When Lu₂SiSe [R3̄m] (on the lattice of Sc2SiSe) is calculated with optB86b-vdW, the density of states within about 0.2 eV of the Fermi level is 0.252 states/eV per atom and the mean Fermi velocity is 5.251 10⁵ m/s.
When KPrCdSe₃ [Cmcm] is calculated with PBEsol, the density is 5.012 g/cm³, the mean distance to the nearest neighbour is 2.784 Å, the lattice constant a is 4.297 Å, the lattice constant b is 14.59 Å, the lattice constant c is 11.19 Å and the mean distance from the K site to its 13 nearest neighbours is 3.753 Å.
When In₃GaTeSe₂S [P2/m] is calculated with optB88-vdW, the calculated smallest direct gap is 0.388 eV.
When V₃Mn₄Si [R3̄m] is calculated with r²SCAN (remark: doubtful), the lattice constant a is 4.019 Å, the lattice constant c is 19.89 Å, the density is 7.173 g/cm³ and the mean distance to the nearest neighbour is 2.446 Å.
When CrTiF6 [R-3] is calculated with HSE06, the magnetic moment is 0.5 μB per atom.
When chalcopyrite AgAlS2 [I-42d] (-2% biaxial strain in the (100) plane) is calculated with AM05, the calculated band gap is 2.0 eV. In the lab, unstrained AgAlS2 (I-42d) shows a band gap of 3.13 eV (single crystal, room-temperature gap).
We ran HSE06 on CdZn6Se7 [R3m] and found that its volume is 24 Å³ per atom.
We ran OFR2 on L12 PdCu3 [Pm-3m] (+1.5% uniaxial strain along [110]) (remark: doubtful: the k-mesh, or the interpolation on it, may be too coarse) and found that its density of states within about 0.2 eV of the Fermi level is 0.377 states/eV per atom and its mean Fermi velocity is 6.948 10⁵ m/s.
When B₅P₂AsSb₂ [R3m] is calculated with GAM (remark: doubtful: it includes the strain energy of another functional's geometry), the formation energy is 0.2 eV per atom.
When 1T-VSe₂ (at 0.5 GPa) is calculated with LDA (remark: doubtful), the volume is 18 Å³ per atom.
We ran HSE06 on Ta₂FeCu [P4/mmm] and found that its volume is 15 Å³ per atom.
We ran LDA on Ti₃MoRu₂ [P4/mmm] and found that its volume is 14 Å³ per atom.
We ran SCAN on Ag₃AsO₄ [R3c] (+1% uniaxial strain along [11-20], other dimensions held) and found that its calculated smallest direct gap is 0.398 eV. When unstrained Ag3AsO4 (P-43n) is measured, the band gap is 1.6 eV (powder).
When Ca₄TiN₄ [P1̄] is calculated with r²SCANh, the calculated band gap is 2.5 eV.
We ran PET-OMat-S (machine-learned potential) on Ag₅S₂Cl [C2/m] (remark: without LO-TO splitting) and found that its highest zone-center phonon is 271 cm⁻¹.
We ran TM on LiMgAsO₄ [I4̄] and found that its electron effective mass is 0.48 electron masses.